First-principles data

Calculations on ZrCo6Ge4Si2 [P-6m2] (+3% biaxial strain in the (0001) plane) with SCAN yield a density of states within about 0.4 eV of the Fermi energy of 0.527 states/eV per atom.
With MACE-MPA-0 (machine-learned potential), we obtain for tetragonal Ta<sub>8</sub>Ru<sub>3</sub>Cu [P4/mmm] a lowest optical phonon frequency at Γ (imaginary shown as negative) of 39.66 1/cm.
Calculations on trigonal In<sub>2</sub>Al<sub>4</sub>P<sub>3</sub>Sb<sub>3</sub> [P3m1] with revPBE0 yield a calculated E<sub>gap</sub> of 1.04 eV.
Calculations on tetragonal GaAl<sub>4</sub>Sb<sub>2</sub>As<sub>3</sub> [I-4m2] with r²SCAN+D3(BJ) yield a heat of formation of -0.41 eV/atom.
Calculations on LuAuP2 [P4/nmm] with MACE-MPA-0 (machine-learned potential) yield a heat of formation of -0.65 eV/atom.
With GLLB-SC, we obtain for zinc-blende SiSn (remark: doubtful) a conduction-band effective mass of 0.14 m_e.
With r2SCAN, we obtain for orthorhombic Mn<sub>3</sub>Ga [Pmm2] a D<sub>calc</sub> of 6.613 g/cc, an average nearest-neighbour interatomic distance of 2.718 Å, a unit cell dimension a of 2.797 Å, a lattice parameter b of 4.434 Å, a unit-cell edge length c of 4.748 Å and a shortest Ga nearest-neighbor distance of 2.712 Å. In experiments on Mn3Ga (tetragonal, I4/mmm), the density is 7184 kg/m³ (300 K, from X-ray cell).
Calculations on tetragonal Sc<sub>5</sub>Co<sub>4</sub>Sn [P4/mmm] with PBEsol yield a unit cell dimension a of 3.066 Å, a unit-cell edge length c of 17.06 Å, a D<sub>calc</sub> of 5.998 g/cc and an average nearest-neighbour interatomic distance of 2.701 Å.
With HSE06, we obtain for tetragonal Sc<sub>6</sub>Ru<sub>4</sub>FeCo [P4/mmm] a density of states within about 0.4 eV of the Fermi energy of 0.416 states/eV per atom, a spin polarization near E<sub>F</sub> of -14.16 % and a maximum site-projected spin moment of 3.070 μ_B.
With r2SCAN, we obtain for orthorhombic cobalt sulfarsenide [Pmn2<sub>1</sub>] (Pmn2₁ symmetry before optimization) an atomic volume of 14.7 Å^3/atom. As measured, CoAsS (Pca21) has a volume of 14.49 Å³/atom (diffraction).
With PBEsol, we obtain for orthorhombic LaGaAsBi [C222<sub>1</sub>] an atomic volume of 25.8 Å^3/atom.
With MGGAC, we obtain for pyrite-type cobalt phosphosulfide a calculated smallest direct gap of 2.060 eV.
Calculations on omega-phase titanium (uniaxial strain ∥ [0001]: -0.5%) with optB88-vdW (remark: doubtful: the average over energy may be far from the value at the Fermi level itself, and can even change the other way) yield a density of states within about 0.2 eV of the Fermi energy of 1.070 states/eV per atom.
Calculations on Bi2TeO6 [Cmce] with PBEsol+D3(BJ) (remark: doubtful: it includes the strain energy of another functional's geometry) yield a heat of formation of -1.31 eV/atom.
With r2SCAN, we obtain for cubic gallium selenide [Fm-3m] an atomic volume of 20.5 Å^3/atom. Experiment gives GaSe (P63/mmc) a volume of 24.13 Å³/atom (diffraction).
With PBEsol, we obtain for Ir7Ni2 [P-31m] a density of states within about 0.2 eV of the Fermi energy of 1.240 states/eV per atom, an isotropic shear modulus μ (Hill approximation) of 190.5 GPa, a polycrystalline Young's modulus (Hill) of 483.8 GPa, a single-crystal elastic constant C11 of 641.0 GPa, a single-crystal elastic constant C12 of 232.8 GPa and a single-crystal elastic constant C13 of 186.2 GPa.